Simulation summary

15R-zinc monosulfide, -0.75% uniaxial strain along [0001] | DFT-r2SCAN | computed Eg (direct): 2.819 eV; vs expt.: unstrained ZnS (β, F-43m): band gap 3.6 eV (0 K)
K₄NaLiB₂P₄ (Cm, No. 8), at 3 GPa | DFT-r2SCAN | computed Eg (direct): 2.317 eV
Cs2Na2ZrSe4 (C222) | DD-RSH-CAM | computed Eg (direct): 4.708 eV
BaSeP₂O₈ (C2/m, No. 12), -1.5% biaxial strain in the (001) plane | DFT-PBEsol | computed Eg (direct): 3.133 eV
Cd₂Al₂SiGeO₈F₂ (C2, No. 5) | PBEsol+D3(BJ) | computed Eg (direct): 2.584 eV
Zn₂OCl₂ (Fddd, No. 70) | r2SCAN0 | computed Eg (direct): 5.079 eV
HgCd₃Se₂Te₂ (R3m, No. 160), -3% biaxial strain in the (10-10) plane, other dimensions held | DFT-HSE06 | computed Eg (direct): 0.689 eV | E_strain: 20.49 meV per atom | mean in-plane stress σ∥ (positive = tensile): -3.464 GPa
Sc₆WO₁₂ (R3̄, No. 148) | SCAN0 | computed Eg (direct): 5.882 eV
Sr₂BiSbO₄BrCl (Pm, No. 6), at 4 GPa | DFT-HSE06 | computed Eg (direct): 4.910 eV
Sr2ZnO3 (P-3m1), on the lattice of Ca2ZnO3 | DFT-PBEsol | computed Eg (direct): 3.344 eV
RbK₅P₂ (P3m1, No. 156) | DFT-HSE06 | computed Eg (direct): 0.861 eV
chalcopyrite CuAlSe2 (I-42d) | DD-r2SCANH | computed Eg (direct): 2.362 eV; vs expt.: band gap 2.61 eV (diffuse reflectance)
Cd₂Ge₃O₈ (C2/m, No. 12) | DFT-HSE06 | computed Eg (direct): 3.679 eV
LiVPtZn (F-43m), on the lattice of LiNbPtZn | DFT-PBEsol (remark: doubtful: the gap is so narrow that the bands may be crossed or inverted) | computed Eg (direct): 0.437 eV
Cl (Cmce), +2.25% uniaxial strain along [100] | QSGW | computed Eg (direct): 7.520 eV
Fe2TeSeS2 (Pm), +1% biaxial strain in the (100) plane | DFT-HSE06 (remark: doubtful) | computed Eg (direct): 0.600 eV
HgZn₄SeTe₄ (Cm, No. 8), at 1.5 GPa | vdW-DF-cx | computed Eg (direct): 0.656 eV
Al₅GaP₅As (Pmm2, No. 25), +6.75% shear strain between [001] and [010] | DFT-HSE06 | computed Eg (direct): 1.907 eV | direction-averaged hole mass mh (harmonic mean): 0.326 m₀ | E_strain: 19.19 meV per atom | τ_shear: 4.360 GPa
CdI2-type silicon(IV) sulfide (P3̄m1, No. 164), +4.5% shear strain between [0001] and [11-20] | vdW-DF2 | computed Eg (direct): 1.897 eV
CaAgTeF (P4/nmm, No. 129), +1% uniaxial strain along [001], other dimensions held | SCAN | computed Eg (direct): 1.628 eV
Ga₂InPAs₂ (P3m1, No. 156) | DFT-HSE06 | computed Eg (direct): 0.982 eV
C₂H₆N₁₀S₂ (P1̄, No. 2), +1% biaxial strain in the (001) plane | PBE0-1/3 | computed Eg (direct): 4.805 eV
HfZrTiSiO₈ (I4̄, No. 82) | AM05 | computed Eg (direct): 3.504 eV
calcium indium oxide (CaIn₂O₄) (Fd3̄m, No. 227) | DFT (LDA) | computed Eg (direct): 2.165 eV; vs expt.: CaIn2O4 (Pnma): band gap 3.2 eV (powder, approximate, RuO2-loaded photocatalyst)